Calculated properties

r2SCANh predicts that chalcopyrite zinc tin arsenide (I-42d) (cell and ions relaxed in r2SCAN+rVV10) has a calculated least direct gap of 0.84 eV. Experimentally, it has a band gap of 0.73 eV (chalcopyrite, at Γ).
r2SCANh predicts that orthorhombic PtSi (Pnma) has a lattice constant a of 5.620 Å, a lattice constant b of 3.572 Å and a lattice constant c of 5.957 Å. In experiments on PtSi (Pnma), a = 5.595, b = 3.603, c = 5.932 Å (diffraction, on the paper's own axes).
SCAN predicts that wurtzite silver(I) iodide has a bulk modulus of 29 GPa. In experiments on it, the bulk modulus is 24 GPa (B4, 295 K).
HSE06 hybrid DFT gives c-boron phosphide a TO phonon at Γ of 843 cm⁻¹. In the lab, it shows a zone-centre TO phonon of 799 cm⁻¹ (zincblende).
revPBE+D3 gives CdI2-type germanium diiodide (P-3m1) a volume of 34 Å³/atom. Experimentally, GeI2 (P-6m2) has a volume of 32.94 Å³/atom (diffraction).
r2SCAN+rVV10, corrected for spin-orbit coupling gives vacancy-ordered double perovskite rubidium hexabromostannate (Fm-3m) a calculated least direct gap of 1.46 eV.
r2SCAN meta-GGA predicts that gallium(III) chloride (GaCl3) (C2/m) has an energy of formation of -1.3 eV/atom. When GaCl3 (C2/m) is measured, the formation enthalpy is -525 kJ/mol (298 K, thermochemical tables).
rVV10 gives defect chalcopyrite mercury gallium selenide (I-4) a volume of 27 Å³/atom.
vdW-DF2 predicts that cubic calcium fluoride has a bulk modulus of 81 GPa. In the lab, CaF2 (Fm-3m) shows a bulk modulus of 84.1 GPa (single crystal, 298 K, from single-crystal elastic constants).
revPBE+D3 gives In2HgTe4 (I-42m) an energy of formation of -0.2 eV/atom.
B3LYP gives claudetite (As2O3) (P21/c) (remark: it relaxed far from the starting structure) a volume of 26 Å³/atom. As measured, it has a volume of 16.25 Å³/atom (100 K, diffraction).
LC-ωPBE gives thallium vanadium sulfide (Tl3VS4) (I-43m) (cell and ions relaxed in r2SCAN+rVV10) a calculated least direct gap of 7.31 eV. When it is measured, the band gap is 1.76 eV (cubic, photoconductivity).